Sc2Cu2S5 (P42/m) by PBEsol => volume 18 Å³ per atom
TaMnGaC (P6̄m2, hexagonal) by PET-OMat-S (machine-learned potential) => volume 13 Å³ per atom
CaIr2In2 (I4/mmm), +3% uniaxial strain along [001] by r2SCAN => volume 22 Å³ per atom
half-Heusler ErNiSb (F4̄3m, cubic), +2% biaxial strain parallel to (110) by HSE06 => volume 21 Å³ per atom [lab value: unstrained ErNiSb (F-43m): volume = 20.55 Å³/atom (diffraction)]
Pd2CoSn (F-43m) by PBEsol => volume 15 Å³ per atom
Ba₈Cu₃Pd₃Zn₂ (P1, triclinic) by SevenNet-l3i5 (machine-learned potential) => volume 33 Å³ per atom
C₇H₁₃Cl₂N (P2₁2₁2₁, orthorhombic), at p = 1 GPa by rVV10 => volume 9 Å³ per atom [lab value: C7H13Cl2N (P212121) at ambient pressure: volume = 9.96 Å³/atom (293 K, diffraction)]
Li₆TiFe₅O₁₂ (C2, monoclinic) by PBE+U => volume 10 Å³ per atom